First-principles data

At the r2SCAN level, the (101) surface of Mo4CrSi3 [I4/mcm] (ending in Mo over Si) shows a tensile surface stress averaged over directions of 1.4 N/m.
According to HSE06, a N-for-O substitution complexed with a N-for-O substitution (N_O–N_O) in alpha-tin monoxide (remark: shallow levels aren't counted) has an only stable charge of -2 e.
At the r2SCAN with HSE06 band edges level, interstitial H (H_i) in beta-calcium tetraborate (at the chemical potential limit most favorable to the defect) shows a formation energy with Fermi level at valence band top (charge +1) of -2.21 eV and a formation energy with Fermi level at valence band top (charge -1) of 7.53 eV.
At the r2SCAN with HSE06 band edges level, interstitial H (H_i) in Be2 Ge1 P4 Si1 [I-4] shows a transition level above valence band (+1/-1) of 1.24 eV and a transition level below conduction band (+1/-1) of 0.34 eV.
According to r2SCAN, the (10-10) surface of SrV6O11 [P63/mmc] (ending in SrVO2 (out of SrVO4) over O) has a work function of 3.54 eV.
According to r2SCAN with HSE06 band edges, a Se-on-S antisite defect (Se_S) in Cu2 S1 Se3 Sn1 Zn1 [P1] (at the chemical potential limit most favorable to the defect) has a formation energy with Fermi level at valence band top (charge 0) of -0.09 eV.
According to r2SCAN with HSE06 band edges, a N-for-O substitution (N_O) in Ca1 O5 Si2 [P-1] (atomic position 2i: 0.48, 0.28, 0.12) has a unpaired electrons (charge +3) of 0.00, a unpaired electrons (charge +1) of 0.00, a unpaired electrons (charge 0) of 1 and a unpaired electrons (charge -1) of 0.00.
At the r2SCAN+rVV10 with HSE06 band edges level, Sb on Sn's site in BaZnSnS4 [Fdd2] (site 16b at 0.11 0.38 0.75) shows a zero phonon line (hole capture at charge 0) of 1.82 eV, a relaxation energy (hole capture at charge 0) of 0.70 eV, a mean phonon energy (hole capture at charge 0) of 29 meV, a lower bound on the Huang Rhys factor (hole capture at charge 0) of 24.2, a classical barrier to nonradiative capture (hole capture at charge 0) of 0.45 eV and an emission peak if radiative (hole capture at charge 0) of 1.12 eV.
According to r2SCAN, the (11-20) facet of In3 Ir1 Pt1 Ti3 [P-6] (a half layer of In termination above In) has a work function of 4.11 eV.
At the r2SCAN on a learned potential's paths level, N vacancy hopping in η-Ta2N3 (path: the easiest that leads in all three directions) shows a migration barrier in all three directions of 2.66 eV.
At the r2SCAN level, the (10-10) facet of Ba3 Fe1 Ir2 O9 [P63/mmc] (a half layer of Ba2Fe2 termination above O) shows a surface energy of 0.96 J/m2.
At the PBE0 level, a Sr-for-Zr substitution complexed with a Sr-for-Zr substitution (Sr_Zr–Sr_Zr) in monoclinic zirconia shows a binding energy (positive if they attract) (Sr_Zr(-2) + Sr_Zr(-2) → Sr_Zr–Sr_Zr(-4)) of -0.54 eV.
According to r2SCAN, the (10-1) facet of gadolinium pyrosilicate [P21/c] (O termination above O, O and O) has a surface energy of 0.74 J/m2.
At the r2SCAN level, the Hf_Zn + Zn_Hf antisite pair in Hf2 Zn1 [I4/mmm] (charge: 0) shows an energy to exchange two nearby atoms of 1.91 eV.
According to r2SCAN with HSE06 band edges, Al on Hf's site in Hf3ZrO8 [P-1] (site 2i at 0.22 0.21 0.98) has a zero phonon line (electron capture at charge 0) of 4.40 eV, a relaxation energy (electron capture at charge 0) of 1.22 eV, a mean phonon energy (electron capture at charge 0) of 53 meV, a lower bound on the Huang Rhys factor (electron capture at charge 0) of 23.2, a classical barrier to nonradiative capture (electron capture at charge 0) of 2.06 eV and an emission peak if radiative (electron capture at charge 0) of 3.17 eV.
According to r2SCAN with HSE06 band edges, the In self-interstitial (In_i) in corundum-type indium sulfide (at the chemical potential limit most favorable to the defect) (remark: further charges may be stable) has a formation energy with Fermi level in mid gap of -1.44 eV.
According to r2SCAN+rVV10, a random alloy of Pt0.762Ir0.238S2 [P-3m1] has a mean nearest neighbour distances (Pt–S) of 2.39 Å and a mean nearest neighbour distances (Ir–S) of 2.36 Å.
At the HSE06 level, a Se-for-P substitution (Se_P) in Ag3 P11 [Cm] (Wyckoff position 2a (0.81, 0, 0.04)) shows a transition level above valence band (+1/0) of 1.03 eV, a transition level below conduction band (+1/0) of 0.41 eV, a transition level above valence band (0/-1) of 1.08 eV and a transition level below conduction band (0/-1) of 0.37 eV.
According to r2SCAN, the (001) facet of orthorhombic cesium perrhenate (2 O termination above Cs) has an outer atoms move out from slab middle (O) of -0.11 Å.
According to r2SCAN, a self-trapped hole (STH) in Bi2 Cu1 O6 Sb1 [P21/c] has a trapping energy of 0.51 eV, a level above valence band of 1.08 eV, a distortion energy of 0.57 eV and a hopping barrier of 0.16 eV.
According to r2SCAN+U, the (100) facet of Ca1 F6 Mn1 [Fm-3m] (F termination above CaMnF4, from the bulk band edges) has an ionization energy of 9.69 eV.
At the HSE06 level, the (010) facet of lanthanum fluoride [Pmmn] (a half layer of F termination above LaF, from the bulk band edges) shows an ionization energy of 9.79 eV. As measured, LaF3 (P-3c1) has an ionisation energy of 11.7 eV (film, ultraviolet photoemission threshold).
According to HSE06, a substitutionally disordered alloy of Pt(Se1−xSx)2 (x = 0.6285) [P-3m1] has a gaps to the conduction edge at other points (near k = (0.28, 0.33, 0.05)) of 1.00 eV and a gaps to the conduction edge at other points (near k = (0.11, 0.17, 0.45)) of 1.07 eV.
According to r2SCAN, the (001) facet of Al1 Rh4 Ti1 Zn2 [P4/mmm] (ZnAl termination above 2 Rh and, on the other side, 2 Rh termination above TiZn) has a mean surface energy of 2.45 J/m² and a mean tensile surface stress averaged over directions of 0.9 N/m.
At the HSE06 level, the As self-interstitial (As_i) in As2 Ba3 O16 P4 [C2/c] (remark: further charges may be stable) shows a transition level above valence band (0/-1) of 3.27 eV, a transition level below conduction band (0/-1) of 2.89 eV, a transition level above valence band (-1/-3) of 3.90 eV and a transition level below conduction band (-1/-3) of 2.26 eV.
At the r2SCAN+rVV10 level, the (001) facet of La1 Se3 Yb1 [Cmcm] (LaSe termination above Se) shows a work function of 4.47 eV.
At the r2SCAN+rVV10 level, the (001) surface of La4Bi2S9 [Pnma] (ending in S over Bi) shows a surface energy of 0.80 J/m2.
According to HSE06, a Lu-for-Hf substitution complexed with a Mg-for-Hf substitution (Lu_Hf–Mg_Hf) in monoclinic hafnium oxide [P21/c] (remark: shallow levels aren't counted) has a lowest stable charge of -3 e.
At the r2SCAN with HSE06 band edges level, an Al-for-Mg substitution (Al_Mg) in wurtz-stannite Cu2MgSiSe4 shows an emission width at 300 K (hole capture at charge 0) of 0.26 eV.
At the r2SCAN level, the (100) facet of L10 PdZn [P4/mmm] (a half layer of Zn termination above Pd) shows a tensile surface stress averaged over directions of 1.9 N/m.
According to HSE06, a Be-for-Ga substitution complexed with an In monovacancy (Be_Ga–V_In) in CuAu-I ordered InGaAs2 [P-4m2] (alloy with ordered site occupancy) (remark: Be_Ga–v_In can rearrange into a lower defect; v_In can rearrange into a lower defect) has a binding energy (positive if they attract) (Be_Ga(-1) + v_In(-1) → Be_Ga–v_In(-2)) of -0.19 eV.
At the r2SCAN+rVV10 level, a random alloy of In0.244Al0.756As [F-43m] shows a volume of 23.9 Å³/atom.